dihafnium silicide (space group I4/mcm, tetragonal), (001) biaxial strain, ε = -1.2%
functional: PET-OMAD-S (machine-learned potential)
cell volume per atom: 18.0 Å³/atom

ScAs₃Se₄Te₂ (space group Cm, monoclinic)
functional: mTASK
direction-averaged hole mass m_h (harmonic mean): 0.388 m_e

AcAgOS (space group P4/nmm, tetragonal), in the unit cell of AcAgOSe
functional: CAM-B3LYP
frequency of the lowest Γ-point optical mode (negative values denote imaginary frequencies): 20.76 1/cm

NbNi2 (space group P6/mmm)
functional: MACE-MPA-0 (machine-learned potential)
ΔE_f: -0.19 eV atom⁻¹

Mg₂GaGe (space group Amm2, orthorhombic)
functional: r2SCAN
electrical resistivity at 300 K: 11.5 μΩ cm

Ni₂AgIn (space group P4/mmm, tetragonal)
functional: PBEsol
remark: doubtful
mean magnitude of the group velocity on the Fermi surface: 4.324 10⁵ m/s

KNaBa₂Br₆ (space group R3, rhombohedral), (0001) in-plane biaxial strain of +1.5%, no out-of-plane cell relaxation
functional: GW (G₀W₀@r2SCAN)
theoretical minimum direct energy gap: 7.074 eV

Ag4Sn2S2TeSe3 (space group P1)
functional: PET-OMat-S (machine-learned potential)
transverse sound velocity v_t of the polycrystalline aggregate: 1.518 km/s
Θ_D (elastic): 167.2 K

ZrMoN₂ (space group P312, trigonal)
functional: HSE06
ΔE_f: -0.91 eV atom⁻¹

potassium acid fluoride (space group R3̄m, rhombohedral)
functional: r2SCAN+D3(BJ)
ΔE_f: -2.43 eV atom⁻¹
observed: KHF2 (α, I4/mcm): formation enthalpy = -221.72 kcal/mol, or -2.4037 eV/atom (298 K)

CuAgCdGeS₂Te₂ (space group P1, triclinic)
functional: HSE06
maximum zone-centre phonon frequency ω_max of the modelled cell: 354.9 1/cm
ΔH_mix relative to Cu₂CdGeS₂Te₂ (C2) and Ag₂CdGeS₂Te₂ (C2): 1.877 meV per atom

Y₆In₂GaP₃ (space group C2/m, monoclinic), (010) biaxial strain, ε = -0.5%
functional: PET-OMat-S (machine-learned potential)
strain energy E_s: 0.467 meV per atom
mean in-plane stress σ_∥ (positive = tensile): -0.575 GPa

Ta₃Nb₂Zn (space group P4/mmm, tetragonal)
functional: PBEsol
frequency of the lowest Γ-point optical mode (negative values denote imaginary frequencies): 79.59 1/cm
phonon-induced electrical resistivity parallel to the basal plane at room temperature: 19.29 μΩ cm
e-ph resistivity at room temperature (I ∥ c): 51.80 μΩ cm
electron-phonon coupling parameter: 0.685
mean free path l_e of conduction electrons at room temperature: 3.687 nm

MgTl₂SiTe₄ (space group I4̄2m, tetragonal), -3% [100] uniaxial strain
functional: PBEsol
cell volume per atom: 29.8 Å³/atom

Cs₂Cd₂F₄BrCl (space group I4mm, tetragonal)
functional: PBEsol
bulk modulus B_0: 33 GPa

PbCdSSe (space group P3m1, trigonal), in the unit cell of PbHgSSe
functional: r2SCANh
theoretical band gap: 2.16 eV

ZrZnAg (space group I4mm, tetragonal)
functional: PET-OMAD-S (machine-learned potential)
cell volume per atom: 17.2 Å³/atom

AsCl₂Br (space group P1, triclinic)
functional: r2SCAN+D3(BJ)
frequency of the lowest Γ-point optical mode (negative values denote imaginary frequencies): 45.29 1/cm

Nb₄Rh₄Sn₃Sb (space group P4̄3m, cubic), (111) biaxial strain, ε = -1%
functional: r2SCAN
cell volume per atom: 19.4 Å³/atom

FeGe2 (space group I4/mcm), at 9 GPa
functional: HSE06
remark: doubtful
cell volume per atom: 13.9 Å³/atom

lanthanum mononitride (space group F4̄3m, cubic)
functional: PET-MAD-S 1.6 (machine-learned potential)
remark: without LO-TO splitting
ω_max(Γ): 377 1/cm

anatase TiO2 (space group I41/amd), +0.5% uniaxial strain along [110]
functional: PBEsol
cell volume per atom: 11.3 Å³/atom
observed: unstrained TiO2 (I41/amd): volume = 11.37 Å³/atom (298 K, diffraction)

BaSrAg₂Te₂F₂ (space group P4mm, tetragonal)
functional: r2SCANh
theoretical minimum direct energy gap: 2.456 eV

MgZn₂Se₃ (space group P4̄m2, tetragonal)
functional: HISS+SOC
theoretical minimum direct energy gap: 2.992 eV